tetragonal Ba2YCu3O8 in P4/mmm, at a pressure of 8 GPa by LAK => density of states N(E) averaged over approximately E_F ± 0.4 eV 0.384 states/eV per atom
c-HfO2 by AM05 => volume per atom 11 Å³ per atom [expt.: volume 11.15 Å³/atom (diffraction)]
monoclinic GaSn11 in Cm, (001) in-plane biaxial strain of -2.4% by PBEsol => density of states N(E) averaged over approximately E_F ± 0.4 eV 0.464 states/eV per atom, half-trace of the in-plane stress tensor (compression negative) -2.075 GPa
Co2SiGe in Pmc21, -1.6% uniaxial strain along [100] by PBEsol => theoretical VBM–CBM gap 0.0 eV
hexagonal ordered Mg0.5Zn0.5Se in P63mc, at a pressure of 8 GPa by PBEsol => theoretical VBM–CBM gap 1.9 eV
orthorhombic ordered Zn0.5Cd0.5Se0.5Te0.5 in Pmm2, under uniaxial strain of +1% in the [010] direction by PBE+D4 => effective mass of electrons 0.06 m_e
rhombohedral ordered Mg0.5Zn0.5SiO3 in R3, (10-10) in-plane biaxial strain of +0.5% by MACE-MPA-0 (machine-learned potential) => volume per atom 9 Å³ per atom
HfSiO4 in P-421m, at 5 GPa by r2SCAN => effective mass of electrons 1.61 m_e
K3Cl2Br in P-6m2, P-6m2 order with 25% unlike pairs by MACE-MPA-0+D3(BJ) (machine-learned potential) => volume per atom 33 Å³ per atom
orthorhombic ordered Ta1.5Nb0.5O5 in Pmm2, (001) in-plane biaxial strain of +1.5% by HSE06@PBE => theoretical E_g^dir 4.161 eV
B2 CoGa in Pm-3m, +1.6% uniaxial strain along [111] by PBEsol => density of states N(E) averaged over approximately E_F ± 0.2 eV 0.621 states/eV per atom, average Fermi velocity 2.564 10⁵ m/s, energy relative to the unstrained structure 2.878 meV per atom, tension-positive uniaxial stress 4.392 GPa
orthorhombic TiAl2N3 in Cmcm by PET-MAD-S 1.6 (machine-learned potential) => volume per atom 10 Å³ per atom